Calculated properties

## Li2MgSnSe4 [Pc]
PBEsol results
volume: 25.6 Å³/atom

## W4Mo3 [C2/m]
PBEsol results
volume: 15.5 Å³/atom

## BeZn2CdSeTe3 [Cm]
SG4 results
volume: 26.3 Å³/atom

## Cu2Ag2Al3 [P1]
EAM (force field) results
volume: 15.6 Å³/atom

## NaGe6 [Cmcm]
LDA results
volume: 21.3 Å³/atom

## Ge2Si [P-3m1]
PBEsol results
volume: 21.8 Å³/atom

## Ni3CN [Cmcm]
SevenNet-0 (machine-learned potential) results
volume: 8.8 Å³/atom

## V2MoO6 [P42/mnm]
PBEsol results
volume: 9.9 Å³/atom

## HfZrVS6 [Cm]
rVV10 results
volume: 21.4 Å³/atom

## ordered AgZn2Al0.5Ga0.5O4 [Amm2]
HSE06 results
volume: 12.5 Å³/atom

## BaIn6Al2 [P4/mmm]
MS-B86bl results
volume: 26.6 Å³/atom

## NiPt7Cu [Imm2]
r2SCAN results
volume: 14.5 Å³/atom

## La6As2S [C2/m]
SevenNet-l3i5 (machine-learned potential) results
remark: doubtful: it relaxed to a cell whose proportions differ from the given one's by over 8%
volume: 30.9 Å³/atom

## La2Cu2SO3 [R-3m]
PBEsol results
volume: 20.8 Å³/atom

## Mg3PtGa3Ge2 [P-62m]
r2SCAN results
volume: 17.6 Å³/atom

## Ti4CrPd3 [P4/mmm]
MACE-MPA-0 (machine-learned potential) results
volume: 15.2 Å³/atom

## rhombohedral NaN3
HSE06 results
volume: 14.9 Å³/atom

## In3Ga2AsSb4 [Imm2]
r2SCAN results
volume: 31.3 Å³/atom

## Y5InTe4 [I4/m]
PET-OMAD-S (machine-learned potential) results
volume: 28.2 Å³/atom

## Ba4Cu3Zn [Pmm2]
HSE06 results
volume: 36.4 Å³/atom

## Ir2Co5 [C2/m]
MACE-MPA-0 (machine-learned potential) results
volume: 12.1 Å³/atom

## CuO [Fm-3m]
PBEsol results
volume: 9.1 Å³/atom
experiment: CuO (C2/c): volume 9.85 Å³/atom (diffraction)

## Sr2IrO3 [Immm]
r²SCAN+D3(BJ) results
volume: 14.9 Å³/atom

## BaS [P63/mmc]
PBEsol results
volume: 31.1 Å³/atom
experiment: BaS (Fm-3m): volume 32.58 Å³/atom (diffraction)

## Li2RaGeSe4 [I-42m]
HSE06 results
volume: 26.7 Å³/atom

## ordered BaAl1.5Ga0.5Se4 [Pm]
r2SCAN results
volume: 29.3 Å³/atom

## FrCdI3 [C2/m]
PBEsol results
volume: 46.6 Å³/atom

## Sc4InSeS2 [P2/m]
HSE06 results
volume: 19.9 Å³/atom

## ordered Ba2SrAl0.5Ga0.5O [I4/mmm]
vdW-DF3-opt1 results
volume: 29.7 Å³/atom

## Ru3CoRh2Al6 [Cmmm]
r2SCAN results
volume: 13.0 Å³/atom

## Eu2PtCuAl4 [Pm]
PBEsol results
volume: 19.6 Å³/atom

## BaSrSb2O7 [Amm2]
r2SCAN results
volume: 14.5 Å³/atom